crystal  space group  observed  method  result
ScAgAuZn  F-43m, no. 216  -  r2SCAN  absorption cross section per unit volume of a small sphere in water from 400 to 700 nm 27 μm²/μm³; absorption cross section per unit volume of a small sphere in water from 700 to 1350 nm 3.8 μm²/μm³
Mn3Co5  Cmmm, no. 65  -  r2SCAN  ωp 4.08 eV; rms electron group velocity at EF 4.22 ×10⁵ m/s; ρλ 15.1 ×10⁻¹⁶ Ω m²; smallest intraband plasma frequency 4.01 eV; largest intraband plasma frequency 4.15 eV; resistivity–mean free path product along the best axis 14.4 ×10⁻¹⁶ Ω m²
C13H11CuN3O5S  P1, no. 1  -  r2SCAN+rVV10  elastic shear modulus 5.3 GPa; Young's modulus 13.9 GPa; Poisson's coefficient ν 0.32; volumetric mass density 1.81 g/cm3; bulk modulus 12.1 GPa; universal elastic anisotropy (AU) 1.3
CsCaMnBr5  C2/c, no. 15  -  r2SCAN+U+rVV10  net magnetization 0.00 μ_B/atom
Nb4Ga2C  Fd-3m, no. 227  -  r2SCAN  N_4d(EF) of Nb in states/(eV·Nb atom) 0.47; N_4s(EF) of Ga in states/(eV·Ga atom) 0.010; N_4p(EF) of Ga in states/(eV·Ga atom) 0.076; N_2p(EF) of C in states/(eV·C atom) 0.10
AgAu2  Immm, no. 71  -  r2SCAN  EFG Vzz (Ag) 2.42 ×10²¹ V/m²; silver electric field gradient (EFG) asymmetry parameter 0.41
Ga4GeSb2Te  I-42m, no. 121  -  r2SCAN+rVV10  me* 0.13 mₑ
Ce6Si4S17  P-1, no. 2  -  r2SCAN  formation enthalpy -1.73 eV per atom
CsEuCr2O8  P-3m1, no. 164  -  HSE06  theoretical min. direct gap 3.35 eV
K2PbBe2F8  R-3m, no. 166  -  HSE06  theoretical band gap 7.12 eV
TlGd2CuS4  Cmcm  -  r2SCAN  EFG Vzz (Cu) -2.06 ×10²¹ V/m²; copper electric field gradient (EFG) asymmetry parameter 0.63; modulus of the copper nuclear quadrupole coupling e²Qq/h 11.0 MHz; highest NQR transition frequency for Cu 5.83 MHz
PbTa4O11  R32, no. 155  PbTa4O11 (R3): band gap 3.8 eV (powder)  HSE06  theoretical band gap 4.55 eV
C13H11Cl2N3O3  P21, no. 4  -  HSE06  theoretical band gap 2.99 eV
Cu2GeO3  Cc  -  r2SCAN  me* 0.70 mₑ
V12Au3Si  Pmmm  -  r2SCAN  resistivity–mean free path product along the worst axis 39.3 ×10⁻¹⁶ Ω m²
C7H8BiBr3Te  P21/c, no. 14  -  r2SCAN+rVV10  electron density-of-states effective mass 2.5 mₑ; effective density of states in the conduction band at 300 K 9.8e+19 cm⁻³; splitting between the lowest and second-lowest conduction bands 0.00 eV; hole effective mass 9.6 mₑ; density of states effective mass of holes 11 mₑ; effective DOS Nv (T = 300 K) 8.6e+20 cm⁻³